DFT results

We ran PW91 on CaGaAl2As in #156 (-3% [0001] uniaxial strain) and found that its calculated energy gap is 0.00 eV.
We ran vdW-DF-cx on NbWO4 in #187 and found that its average DOS within approximately ±0.2 eV of the Fermi level is 0.423 states/eV per atom.
When LiCdPO4 in #62 is calculated with DFT-PBEsol, the ΔH_f is -2.12 eV/atom.
When ScZr2TaO8 in #82 is calculated with MACE-MPA-0 (machine-learned potential), the ΔH_f is -3.38 eV/atom.
When cesium fluorosilicate in #225 is calculated with r²SCAN+D3(BJ)-ATM, the ΔH_f is -3.45 eV/atom. In the lab, it shows a formation enthalpy of -2801 kJ/mol (298 K).
We ran DFT (LDA) on Sc2GaAl2N5 in R3m and found that its conduction-band effective mass is 1.34 m₀.
When MgCo6P4 in #187 (+1% [0001] uniaxial strain) is calculated with DFT-PBEsol, the atomic volume is 11.0 Å³/atom. In experiments on unstrained MgCo6P4 (P-6m2), the volume is 11.62 Å³/atom (diffraction).
We ran DFT-PBE on ordered Ga0.2Sc0.8N in #166 and found that its static dielectric constant is 55.2.